Crystal  Space group  Case  Theory  Remark  Result  experimental value
cubic F3RbZn  -  +1.5% biaxial strain parallel to (111)  PBE  -  conduction-band effective mass 0.42 m_e  -
CNa4O6Zr  C2, no. 5  -1.5% biaxial strain parallel to (010)  LDA  -  volume per atom 13.2 Å³/atom  -
GeNiPt3Si3  Pm, no. 6  -  PET-OMat-S (machine-learned potential)  -  isotropic shear modulus μ (Hill approximation) 58.79 GPa; Hill Young's modulus EH 157.0 GPa; VRH Poisson's ratio 0.335; vL (polycrystal) 4.617 km/s; vt (polycrystal) 2.298 km/s; θD^el 311.8 K  -
HfI8Ti  P2, no. 3  -  HSE06  -  calculated band-gap energy 1.85 eV  -
FeMnNiPt  Pmmm, no. 47  -  LDA  -  average DOS within approximately ±0.4 eV of the Fermi level 0.973 states/eV per atom; maximum local spin moment 3.040 μ_B  -
AsNiS  Immm, no. 71  -  PBEsol  -  ρ 5.550 g/cm^3; mean distance to the closest neighbouring atom 2.258 Å; a-axis length 3.297 Å; unit-cell parameter b 7.055 Å; length of lattice vector c 8.525 Å; S-site bond length averaged over the 2 nearest neighbours 2.158 Å  AsNiS (gersdorffite, P213): density 5.98 g/cm³
HfO6Pb2Zr  Amm2, no. 38  -  PBE  -  conduction-band effective mass 0.31 m_e  -
CdAs2  I4122  +2% biaxial strain in the (001) plane  PBEsol  -  strain energy Es 3.330 meV atom⁻¹; mean biaxial stress (tension positive) 1.177 GPa  -
Ge3Se4Sn  Pm, no. 6  -1% [100] uniaxial strain  rev-vdW-DF2  doubtful  hole effective mass (harmonic mean over directions) 0.378 m_e  -
Al2LaO6Y  P-3m1, no. 164  -  PBEsol  -  c13 146.1 GPa; c33 269.4 GPa; c44 116.2 GPa; VRH Poisson's ratio 0.332; vL (polycrystal) 7.099 km/s; vt (polycrystal) 3.559 km/s  -
GeLu2MnTe5  P3m1, no. 156  -  PBEsol  -  calculated band-gap energy 0.23 eV  -
γ′-Co3Ta  -  -  PBE  -  volume per atom 12.0 Å³/atom  volume 12.36 Å³/atom (diffraction)
CrMoO6  P21/m, no. 11  -0.75% biaxial strain parallel to (001)  AM05  -  conduction-band effective mass 1.44 m_e  -
face-centered cubic Ir  -  -  r2SCAN  -  average DOS within approximately ±0.2 eV of the Fermi level 0.888 states/eV per atom; average vF 8.092 10⁵ m/s  -
AlGaN2  P3m1, no. 156  P3m1 site ordering, fraction of unlike pairs = 33%  SCAN  doubtful: it includes the strain energy of another functional's geometry  ΔHf -1.09 eV/atom  -
AlO3Y  R-3, no. 148  at 4.5 gigapascals  PET-OMat-S (machine-learned potential)  -  volume per atom 11.2 Å³/atom  AlO3Y (P63/mmc) at ambient pressure: volume 12.34 Å³/atom (diffraction)